Compound; Space group; Method; Remark; Result; experimental value
Ba7In2Se6F8; C2/m; r²SCAN; -; "electron effective mass along b 0.19 m₀; electron effective mass at 2° from the c axis 0.67 m₀; electron effective mass at 2° from the normal to the bc plane 2.6 m₀"; -
MnAgZn4; P4/mmm, no. 123; r²SCAN; -; theoretical band gap Eg 0.00 eV; -
Sr5Pb3; I4/mcm, no. 140; r²SCAN; -; "avg. Bader charge (Sr) 1.28 e; avg. Bader charge (Pb) -2.14 e"; -
Ba2In17; R-3m, no. 166; r²SCAN; -; "nearest-neighbour spacing d(In–In) 3.10 angstrom; closest Ba–In contact distance 3.80 angstrom"; -
CrPS4; C2/m, no. 12; r2SCAN+rVV10 shifted to the HSE06 gap; -; "n (λ = 589 nm, E nearly ⊥ bc) 2.91; n(589 nm) at 5° from the b axis 3.91; RI at 589 nm (6° from the c axis) 4.28"; -
YBe3P3; R-3; r²SCAN; -; "in-plane (ab) electron effective mass 0.36 m₀; electron effective mass along c 1.1 m₀"; -
SrPdCu2; Pmmn, no. 59; r²SCAN; -; "average Bader volume of Sr 20.3 Å³; average Bader volume of Pd 25.5 Å³; average Bader volume of Cu 17.4 Å³"; -
V4O7F5; P1, no. 1; r2SCAN+U; -; "density-of-states mass of conduction electrons 6.1 m₀; effective density of states at the conduction band edge at 300 K 3.8e+20 cm^-3; spacing of the two lowest conduction bands in the spin channel of the CBM 0.06 eV; mdh* 30 m₀; 300 K effective density of valence-band states NV 4.2e+21 cm^-3; splitting between the top valence band and the next same-spin band 1.15 eV"; -
low-temperature libethenite (Cu2(PO4)(OH)); -; r2SCAN+U; -; atomic volume 11.0 A^3/atom; volume 10.99 Å³/atom (120 K, diffraction)
RuB4; Pmmn, no. 59; r²SCAN; -; "Ru 4d contribution to N(EF) in states per eV per Ru atom 0.13; B 2p contribution to N(EF) in states per eV per B atom 0.034"; -
Li2CeSc2Se6; C2/m, no. 12; r2SCAN shifted to the HSE06 gap; -; "theoretical E_onset − Eg 0.32 eV; direct absorption edge (α = 10 μm⁻¹) 2.49 eV; direct absorption coefficient at 589 nm 0.21 per μm; ideal solar cell efficiency for a 0.5 μm thick absorber with direct absorption only 16.2 %"; -
MgRhCu2; P4/mmm, no. 123; r²SCAN; metallic, and in good metals electrons carry most of the heat; "electronic contribution to the thermal conductivity at 300 K (Wiedemann–Franz law) 88 W m-1 K-1; ratio of bulk modulus to shear modulus 2.69; P-wave velocity VP 5.13 km s⁻¹; speed of sound (transverse waves) 2.56 km s⁻¹; mean sound speed 2.87 km s⁻¹; Debye temperature 361 K; glass limit of κ_lat 1.0 W m-1 K-1"; -